DFT results

When Cd6Se3STe2 in C2 is calculated with DFT (PBEsol), the bulk modulus B0 is 49 GPa.

We ran DFT (r2SCAN) on HfZr₂N in Immm, no. 71 and found that its unit-cell edge length a is 3.349 Å, its b-axis length is 4.386 Å, its c is 9.868 Å, its calculated density is 8.591 g/cm^3 and its average distance from each atom to its closest neighbor is 2.231 Å.

When In₄Al₂NSb₅ in Pm, no. 6 is calculated with hybrid DFT (HSE06), the E_form is -0.04 eV per atom.

We ran PET-OMAD-S (machine-learned potential) on AuAlS₂ in R3̄m, no. 166 and found that its G_VRH is 25.98 GPa, its Young's modulus (Voigt–Reuss–Hill average) is 70.70 GPa, its elastic modulus C11 is 107.2 GPa, its elastic modulus C12 is 40.93 GPa, its elastic modulus C13 is 56.62 GPa and its elastic modulus C33 is 341.5 GPa.

When CrCu₃ in Pm3̄m, no. 221 is calculated with DFT (r2SCAN), the E_form is 0.14 eV per atom.

When Si₄C₃Ge in P4̄3m, no. 215 (+3% (001) biaxial strain, out-of-plane dimension fixed) is calculated with MACE-MPA-0 (machine-learned potential), the strain energy is 24.51 meV/atom and the mean in-plane stress (negative in compression) is 9.513 GPa.

When TaMo₆ in R3̄m, no. 166 is calculated with PET-OMat-S (machine-learned potential) (remark: without LO-TO splitting), the highest Γ-point phonon frequency is 222 cm⁻¹.

We ran PET-MAD-S 1.6 (machine-learned potential) on KTlAu₄Nb₂S₈ in Pm, no. 6 (remark: without LO-TO splitting) and found that its highest Γ-point phonon frequency is 420 cm⁻¹.

We ran hybrid DFT (HSE06) on PdIrGe₂ in Pmc2₁, no. 26 and found that its D(E) averaged from about 0.2 eV below to about 0.2 eV above EF is 0.124 states/eV per atom.

When Al5P4Sb in R3m is calculated with DFT (PBEsol), the bulk modulus B0 is 77 GPa.

We ran DFT (PBEsol) on RhIn₂ in Fm3̄m, no. 225 (with the lattice vectors of AuIn₂) (remark: without LO-TO splitting) and found that its highest Γ-point phonon frequency is 117 cm⁻¹.

We ran revTPSS on TaAu₃Al₂ in P4/mmm, no. 123 and found that its D(E) averaged from about 0.2 eV below to about 0.2 eV above EF is 0.322 states/eV per atom.

When ScZrSnC in P3̄m1, no. 164 is calculated with vdW-DF-cx, the calculated band gap is 0.00 eV.

We ran DFT (PBEsol) on BiAlS₃ in P2₁/m, no. 11 and found that its mean long-wavelength refractive index is 3.018.

We ran MACE-MPA-0 (machine-learned potential) on Hf₃C₂N in P3̄m1, no. 164 and found that its G_VRH is 190.6 GPa, its Young's modulus (Voigt–Reuss–Hill average) is 463.8 GPa, its elastic modulus C11 is 544.0 GPa, its elastic modulus C12 is 157.0 GPa, its elastic modulus C13 is 142.6 GPa and its elastic modulus C33 is 489.1 GPa.

When TaWSe3S in Pm (+0.75% biaxial strain in the (001) plane) is calculated with r2SCAN+D3(BJ), the unit-cell edge length a is 5.847 Å, the b-axis length is 3.373 Å, the c is 6.593 Å, the calculated density is 8.457 g/cm^3, the average distance from each atom to its closest neighbor is 2.494 Å and the minimum first-shell coordination distance d_min of Ta is 2.439 Å.

When ZnAs2 in Pna21 is calculated with PET-MAD-S 1.6 (machine-learned potential), the mean atomic volume is 23.3 Å3/atom. Measurements on ZnAs2 (P21/c) find a volume of 23.29 Å³/atom (diffraction).

When LiLaScCd in F4̄3m, no. 216 is calculated with DFT (r2SCAN), the mean atomic volume is 26.0 Å3/atom.

We ran MACE-MPA-0 (machine-learned potential) on ScGa2AlN4 in P-4m2 (remark: without LO-TO splitting) and found that its highest Γ-point phonon frequency is 722 cm⁻¹.

When Fe₃Al₂Pb in P6̄m2, no. 187 is calculated with RPA@PBEsol (remark: doubtful: it includes the strain energy of another functional's geometry), the E_form is -0.01 eV per atom.

We ran SevenNet-l3i5 (machine-learned potential) on AlPS₃Se in P1, no. 1 and found that its mean atomic volume is 24.4 Å3/atom.

When Mg₂Hg₃Zn₃Se₈ in P3m1, no. 156 is calculated with hybrid DFT (HSE06), the calculated band gap is 0.88 eV.

We ran hybrid DFT (HSE06) on Hf2GaP in P63/mmc and found that its calculated band gap is 0.00 eV.

When zirconium monotelluride (ZrTe) in P6̄m2, no. 187 is calculated with LAK, the mean atomic volume is 25.2 Å3/atom. In the lab, it shows a volume of 23.68 Å³/atom (diffraction).